Simulation summary

trigonal BaCu2Se2(11-20) slab (space group P-3m1), t_film = 4.2 Å
functional: hybrid DFT (HSE06)
calculated band-gap energy: 2.03 eV
measured: bulk BaCu2Se2 (Pnma): band gap 1.63 eV (diffuse reflectance)

orthorhombic Mn5Ge(100) slab (space group Cmmm), t_film = 3.7 Å
functional: PBEsol+DMFT
calculated band-gap energy: 0.00 eV

monoclinic Au5Zn2 (space group C2/c)
functional: vdW-DF2
calculated band-gap energy: 0.00 eV

CdHg2Zn2Se5 (space group I-4m2), (100) surface, 6.3 Å film
functional: hybrid DFT (HSE06)
calculated band-gap energy: 1.86 eV

MnAg7AuCu2 (space group Cm)
functional: hybrid DFT (HSE06)
calculated band-gap energy: 0.00 eV

orthorhombic CdSn2S3 (space group Imm2), 2D slab, 1 monolayer
functional: N12-SX
calculated band-gap energy: 1.78 eV

hexagonal Sc4GaGeC2(11-20) slab (space group P-6m2), t_film = 8.2 Å
functional: DFT-PBEsol
calculated band-gap energy: 0.00 eV

HgSnBi2 (space group R-3m)
functional: hybrid DFT (HSE06)
calculated band-gap energy: 0.00 eV

GaF3 (space group R-3c), (10-10) surface, 7.2 Å film
functional: HISS
calculated band-gap energy: 7.82 eV
measured: bulk GaF3 (rhombohedral, R-3c): band gap 9.6 eV

tetragonal PtCuGa4 (space group P4/mmm)
functional: HISS+SOC
calculated band-gap energy: 0.00 eV

CuNb2Se6 (space group C2/m), sheet, 2 layers
functional: SCAN+rVV10
calculated band-gap energy: 0.00 eV

hexagonal La5ZnPb3 (space group P63/mcm)
functional: DFT (r2SCAN)
calculated band-gap energy: 0.00 eV

tetragonal BaSr8Ca4(100) slab (space group I4/m), t_film = 22.1 Å
functional: HSE03
calculated band-gap energy: 0.00 eV

Ru5Rh (space group C2/m), (100) surface, 14.1 Å film
functional: DFT (LDA)
calculated band-gap energy: 0.00 eV

monoclinic Ta2SnO6 (space group C2/c)
functional: r2SCAN+D3(BJ)
calculated band-gap energy: 2.41 eV

hexagonal TaZn3(10-10) slab (space group P63/mmc), t_film = 11.9 Å
functional: hybrid DFT (HSE06)
calculated band-gap energy: 0.00 eV

tetragonal Ti2TaNi2Al5(101) slab (space group P4/mbm), t_film = 7.1 Å
functional: hybrid DFT (HSE06)
calculated band-gap energy: 0.00 eV

monoclinic KTaO3(110) slab (space group C2/c), t_film = 7.8 Å
functional: HISS
calculated band-gap energy: 5.68 eV
measured: bulk KTaO3 (Pm-3m): band gap 3.55 eV (295 K, spectroscopic ellipsometry)

tetragonal FeCo2Ga4 (space group I4/mmm)
functional: PBEsol+DMFT
calculated band-gap energy: 0.00 eV

tetragonal Cr3Rh4(100) slab (space group I4/mmm), t_film = 3.9 Å
functional: DFT (LDA)
calculated band-gap energy: 0.00 eV

ScRuNiZn (space group F-43m), (110) surface, 4.3 Å film
functional: HISS
calculated band-gap energy: 0.00 eV

Cu5Sb, (010) film, about 8 Å thick, with Pb for the outermost Sb
functional: HISS
calculated band-gap energy: 0.00 eV

ScRhSi3 (space group Cmmm), (100) surface, 7.8 Å film
functional: HSE12s
calculated band-gap energy: 0.00 eV

Nb11Mo (space group Cmmm), (010) surface, 13.8 Å film
functional: HSE03
calculated band-gap energy: 0.00 eV